First-principles data

Formula & Space group & Case & Theory & Remark & Result & measured \\
\hline
monoclinic ZnTiNb$_{2}$O$_{8}$ & P2, #3 & substitutional In impurity at the Zn site, sublattice concentration 1/4 & HSE06 & - & theoretical widest gap near the Fermi level 3.884 eV; theoretical gap between filled and empty levels 0.000 eV; net spin moment of the cell 1 μB; largest spin moment on one atom 0.138 μB & - \\
orthorhombic CdHg$_{4}$SSe$_{4}$ & Imm2, #44 & neutral vacancy on the Se sublattice (site 3 of 4), 30-atom supercell & r2SCAN & - & theoretical widest gap near the Fermi level 0.767 eV; theoretical gap between filled and empty levels 0.767 eV & - \\
chalcopyrite silver aluminum ditelluride & - & substitutional Be impurity at the Ag site, sublattice concentration 1/10 & HSE06+SOC & doubtful: the cells may be in different spin or electronic states, so their differences needn't come from the stated change & theoretical widest gap near the Fermi level 1.603 eV & undoped AgAlTe2 (I-42d): band gap = 2.35 eV \\
Ga3Al4P7 & Imm2 & - & CAM-B3LYP & - & theoretical widest gap near the Fermi level 4.944 eV; theoretical gap between filled and empty levels 4.944 eV & - \\